Simulation summary

Ba2VO4 (I4/mmm) / r²SCAN+U / mean atomic volume: 15.2 Å3/atom
Cu2GaBO4 (I-4) / HSEsol / mean atomic volume: 9.5 Å3/atom
Zr3O (P6322) / r2SCAN / mean atomic volume: 18.0 Å3/atom; vs expt.: Zr3O (R-3c): volume = 17.83 Å³/atom (diffraction)
TiZnGa2 (P4/mmm) / r²SCAN+rVV10 / mean atomic volume: 14.7 Å3/atom
Ba2SbH (P4/nmm) / r²SCAN+rVV10 / mean atomic volume: 31.6 Å3/atom
La3BiO (Pm-3m) / r²SCAN+rVV10 / mean atomic volume: 25.8 Å3/atom
cubic perovskite BaTiO3 / r2SCAN / mean atomic volume: 12.7 Å3/atom; vs expt.: volume = 13.14 Å³/atom (298 K, diffraction)
CaCu4P2 (P42/mnm) / r2SCAN / mean atomic volume: 14.2 Å3/atom